DFT results

Within rVV10, C6H6BFO2 in P21/c (+1% biaxial strain in the (010) plane) is found to have a volume of 9.5 Å3/atom. Measurements on unstrained C6H6BFO2 (P21/c) find a volume of 10.13 Å³/atom (294 K, diffraction).
Within HSE06+D3, cubic CS₂ in Pa3̄ is found to have a volume of 30.7 Å3/atom.